Computed values

ZnNaRbF6 in P312, on the lattice of RbNaHgF6 by DFT (r2SCAN) → average distance from each atom to its closest neighbor 2.056 Å
RbKAgP in P21/m by PET-MAD-S 1.6 (machine-learned potential) → Voigt–Reuss–Hill shear modulus 12.95 GPa, VRH-averaged elastic modulus E 32.86 GPa, Poisson's ratio from the Hill-averaged bulk and shear moduli 0.269, aggregate compressional wave velocity VP 3.328 km s⁻¹, transverse wave speed cT in a polycrystalline solid 1.872 km s⁻¹, elastic-constant Debye temperature TD 200.5 K
TaBaNO2 in P4mm by hybrid DFT (HSE06) (remark: doubtful: two programs disagree under PBEsol) → calculated bandgap 2.6 eV; vs experiment: TaBaNO2 (alloy, Pm-3m): band gap 1.87 eV (diffuse reflectance)
AuCu in Pm-3m by DFT (r2SCAN) → unit-cell edge length a 3.072 Å, mass per unit volume 14.92 g cm⁻³, average distance from each atom to its closest neighbor 2.661 Å; vs experiment: AuCu (tetra-auricupride, P4/mmm): density 15.03 g/cm³
PtNb in Pmma, -1.6% uniaxial strain along [001] by DFT (PBEsol) (remark: without LO-TO splitting) → top zone-centre optical mode 224 cm⁻¹
LaLuN2 in R-3m by DFT (r2SCAN) → effective mass of electrons 0.19 m_e
Re3Ti5 in P4/mmm by DFT (PBEsol) (remark: without LO-TO splitting) → top zone-centre optical mode 330 cm⁻¹
wurtzite AlN in P63mc, +1.12% shear strain between [0001] and [11-20] by DFT (r2SCAN) → calculated bandgap 4.9 eV; vs experiment: unstrained AlN (adamantine, P63mc): band gap 6.2 eV (300 K)
MoAs in P4/nmm, on the lattice of MoSi by DFT (r2SCAN) → lowest optical-branch frequency at the BZ center (negative for an imaginary mode) 167.0 cm⁻¹, phonon-induced electrical resistivity parallel to the basal plane at 300 K 10.09 micro-ohm cm, phonon contribution to the c-axis resistivity at 300 K 14.68 micro-ohm cm, electron-phonon coupling constant λ 0.399, electron mean free path (EMFP) at 300 K 8.383 nm
HgZnMgCl6 in Cm by PET-MAD-S 1.6+D3(BJ) (machine-learned potential) → Voigt–Reuss–Hill shear modulus 9.01 GPa, VRH-averaged elastic modulus E 24.02 GPa, highest zone-center phonon frequency of the computed cell 315.0 cm⁻¹, enthalpy of mixing ΔH_mix from the C2/m end members MgHg2Cl6 and MgZn2Cl6 7.402 meV per atom, Poisson's ratio from the Hill-averaged bulk and shear moduli 0.334
perovskite CaCsCl3 by DFT (PBEsol) → volume per atom 31 Å3/atom
Ru3NbTaHf in P4mm by DFT (r2SCAN) → ΔHf -0.5 eV/atom
InCrHf2 in P4/mmm, +1.6% uniaxial strain along [100] by hybrid DFT (HSE06) → calculated bandgap 0.0 eV
Pb3ZnS3Se in R3m by optB86b-vdW → ΔHf -0.6 eV/atom
Sn2SrBaN4 in I-4, -1% uniaxial strain along [110] by DFT (r2SCAN) → volume per atom 18 Å3/atom
TaNbGe2Si2 in C2/m by MACE-MPA-0 (machine-learned potential) → lowest optical-branch frequency at the BZ center (negative for an imaginary mode) 114.2 cm⁻¹
TiNaRbO3 in Cmcm by DFT (r2SCAN) → volume per atom 15 Å3/atom
Ni2BaAs2 in P-3m1 by DFT (r2SCAN) → DOS within ~0.2 eV of EF 0.580 states/eV per atom, ħω_p (directional average) 4.435 eV, intraband plasma energy for polarisation parallel to the basal plane 4.732 eV, ωp ∥ c 3.774 eV, direction-averaged ρλ 13.79 10⁻¹⁶ Ω m², ab-plane ρ × λ 12.06 10⁻¹⁶ Ω m²; vs experiment: Ni2BaAs2 (I4/mmm): plasma energy 4.33 eV (single crystal, in the basal plane, 300 K, reflectance), plasma energy 4.67 eV (single crystal, in the basal plane, 300 K, reflectance), plasma energy 4.33 eV (roughly, in the basal plane, from the sum rule up to 7,500 cm⁻¹, at 300 K, by optical reflectance, on a single crystal)
VW4N5 in P-6m2 by DFT (PBEsol) → mass per unit volume 14.60 g cm⁻³, average distance from each atom to its closest neighbor 2.141 Å, unit-cell edge length a 2.824 Å, lattice constant c 14.10 Å, mean distance d_avg of the 6 nearest atoms from the V site 2.093 Å
Al3PdZr3Ge2 in P-62m by PET-OMat-S (machine-learned potential) → bulk elastic modulus 114 GPa
TaRuNiCu in Pmmm by hybrid DFT (HSE06) → DOS within ~0.2 eV of EF 0.139 states/eV per atom, Voigt–Reuss–Hill shear modulus 107.5 GPa, VRH-averaged elastic modulus E 280.2 GPa, Poisson's ratio from the Hill-averaged bulk and shear moduli 0.303, aggregate compressional wave velocity VP 5.461 km s⁻¹, transverse wave speed cT in a polycrystalline solid 2.904 km s⁻¹
Sn2CdPbSe4 in P2/m, -1.5% uniaxial strain along [100] by HISS → strain energy per atom 1.095 meV per atom, tension-positive uniaxial stress -0.871 GPa
TaZr2Se4Te2 in C2/m by r2SCAN+D3(BJ) → lowest optical-branch frequency at the BZ center (negative for an imaginary mode) 58.68 cm⁻¹
Au3Ag5V2 in Amm2 by hybrid DFT (HSE06) → volume per atom 18 Å3/atom
Ti2In in P63/mmc by vdW-DF3-opt2 → ΔHf -0.1 eV/atom
CsNa2ScCl6 in R3 by DFT (r2SCAN) → mass per unit volume 2.567 g cm⁻³, average distance from each atom to its closest neighbor 2.645 Å, unit-cell edge length a 7.076 Å, lattice constant c 19.53 Å, mean distance d_avg of the 6 nearest atoms from the Sc site 2.515 Å
Mo2S3Te in Pm by r2SCAN+rVV10 → effective mass of electrons 0.68 m_e
ScLuRb2S4 in P-3m1 by SCAN+rVV10 → effective mass of electrons 0.75 m_e
Si3Ge2Sn in I-4m2, at 2 GPa by PET-MAD-S 1.6 (machine-learned potential) → direction-averaged lattice contribution to the thermal conductivity at 300 K 25.96 W m-1 K-1, basal-plane (⊥ c) lattice thermal conductivity at T = 300 K 30.85 W m-1 K-1, orientation-averaged phonon thermal conductivity at 300 K for isotopically pure material 28.65 W m-1 K-1
TiMnF6 in R-3 by PBEsol+SOC → net magnetization 0.6 μB per atom
cubic GaN by DFT (LDA) → volume per atom 11 Å3/atom; vs experiment: GaN (P63mc): volume 11.52 Å³/atom (diffraction)
PdVTi2 in P42/mmc by hybrid DFT (HSE06) (remark: without LO-TO splitting) → top zone-centre optical mode 334 cm⁻¹